DFT results

r2SCANh run on HfTiS3Se in Cm, +5.4% shear strain between [001] and [010] finished: theoretical smallest direct gap = 0.949 eV
HSE12s run on Al4AsGaSb4 in Cm, monoclinic finished: theoretical smallest direct gap = 1.650 eV
HSE run on Cl2O2Pb2Zn in C2/m, monoclinic, +3% biaxial strain in the (001) plane finished: theoretical smallest direct gap = 3.485 eV
r2SCAN+rVV10 run on Bi4Br2Ru in I4/m, tetragonal, +2% biaxial strain in the (110) plane (remark: doubtful: the cells may differ in a second way, such as a distortion that only some of them made, so their differences needn't come from the stated change) finished: theoretical smallest direct gap = 0.892 eV
HSE run on AlIn5P6 in Pm, monoclinic, +2.25% biaxial strain in the (010) plane, other dimensions held finished: theoretical smallest direct gap = 1.369 eV, hole mass (harmonic mean over directions) = 0.207 m_e, energy relative to the unstrained cell = 12.62 meV/atom, mean in-plane stress, positive in tension = 3.533 GPa
PBE0 run on Ag2CdS4Si in Pmn21, orthorhombic finished: theoretical smallest direct gap = 2.931 eV; vs experimental value: band gap = 2.56 eV (powder, diffuse reflectance)
HSE run on CdPb6Se8Sn in P2/m, monoclinic, -0.5% uniaxial strain along [100] finished: theoretical smallest direct gap = 0.480 eV, energy relative to the unstrained cell = 0.135 meV/atom, uniaxial stress, positive in tension = -0.281 GPa
HSE06+D3 run on As2BaH8 in C2/m, monoclinic (remark: doubtful: it relaxed to a cell whose proportions differ from the given one's by over 8%) finished: theoretical smallest direct gap = 2.981 eV